Simulation summary

With PET-OMAD-S (machine-learned potential), we obtain for Ti₅Al₃ (space group Cmmm) (remark: without LO-TO splitting) a highest optical phonon frequency at Γ of 309 cm^-1. With sX-LDA, we obtain for KTlCdSnSe4 (space group I222) a calculated minimum direct band gap of 2.422 eV. With GAM, we obtain for AgGaOS (space group P21/c) a formation energy per atom of -0.83 eV atom⁻¹. With PET-MAD-S 1.6 (machine-learned potential), we obtain for TiNb₂Mo₃ (space group Cmmm) a bulk modulus B0 of 149 GPa. Calculations on Y2RuZnC (space group P4/mmm) with AM05 yield a near-Fermi-level density of states (DOS, window half-width ≈ 0.2 eV) of 0.320 states/eV per atom. Calculations on Fe2BC (space group P-6m2) with DFT-PBEsol yield a mean atomic volume of 7.8 Å3/atom. With hybrid DFT (HSE06), we obtain for Mg₅Pd₄Co (space group P4/mmm) a near-Fermi-level density of states (DOS, window half-width ≈ 0.2 eV) of 0.232 states/eV per atom. With r²SCAN+rVV10, we obtain for C16H11ClO (space group P1) (+1.5% uniaxial strain along [010]) a directionally averaged hole effective mass (harmonic mean) of 2.682 m₀, an E(ε) − E(0) of 0.054 meV/atom and a longitudinal stress in uniaxial tension (+) or compression (−) of 0.125 GPa. With DFT (r2SCAN), we obtain for Pt₄Ni₅ (space group I4/m) a magnetic moment per atom of 0.62 Bohr magnetons per atom. With DD-RSH-CAM, we obtain for C2H8CdI2N4Se2 (space group P21/c) a calculated band gap of 5.22 eV. Calculations on TiPt₃S₈ (space group P3̄m1) with PET-OMat-S (machine-learned potential) (remark: doubtful: it includes the strain energy of another functional's geometry) yield a formation energy per atom of -0.59 eV atom⁻¹. With hybrid DFT (HSE06), we obtain for Cs₃TcO₄ (space group I4̄2m) a formation energy per atom of -1.57 eV atom⁻¹. Calculations on NbCoNiAl (space group F-43m) with DFT-PBEsol yield an a-axis lattice constant of 5.901 Å, a ρ of 7.678 g cm⁻³ and an avg. NN distance rNN of 2.555 Å. With MACE-MPA-0 (machine-learned potential), we obtain for Hg₂SSe (space group I4₁/amd) a mean atomic volume of 23.2 Å3/atom. With PET-OMat-S (machine-learned potential), we obtain for Ta₃Pd (space group Cmmm) a mean atomic volume of 17.4 Å3/atom. With hybrid DFT (HSE06), we obtain for Ti₈LiPdZn₂ (space group I4/mmm) a calculated band gap of 0.00 eV. Calculations on Ga3AlN4 (space group P3m1) (+0.8% uniaxial strain along [0001]) with PET-MAD-S 1.6 (machine-learned potential) yield a mean atomic volume of 11.2 Å3/atom. With MEAM (force field), we obtain for B19 VPt ([100] axis strained uniaxially by +1.2%) a mean atomic volume of 14.1 Å3/atom. In the lab, unstrained VPt (P4/mmm) shows a volume of 14.08 Å³/atom (diffraction). Calculations on NiPdCu4Zn6 (space group I4/mmm) with AM05 (remark: doubtful: it includes the strain energy of another functional's geometry) yield a formation energy per atom of -0.19 eV atom⁻¹. Calculations on Ni₂PdAl (space group P4/mmm) with DFT (r2SCAN) yield a formation energy per atom of -0.46 eV atom⁻¹. With optB88-vdW, we obtain for Nb₂Mo₃Se₁₀ (space group Cm) ((001)-plane biaxial strain: -1.2%) a near-Fermi-level density of states (DOS, window half-width ≈ 0.4 eV) of 0.318 states/eV per atom. Calculations on RhNi₃Cu₄ (space group I4/mmm) (under 20 GPa pressure) with MACE-MPA-0 (machine-learned potential) yield a mean atomic volume of 10.9 Å3/atom. Calculations on MoCo₂Ti (space group I4/mmm) (under 10 GPa pressure) with DFT (r2SCAN) yield a ΔV/V0 of -3.947 %. Calculations on Sr3Ca3As4N2 (space group P-62m) with PET-OMAD-S+D3(BJ) (machine-learned potential) (remark: without LO-TO splitting) yield a highest optical phonon frequency at Γ of 383 cm^-1.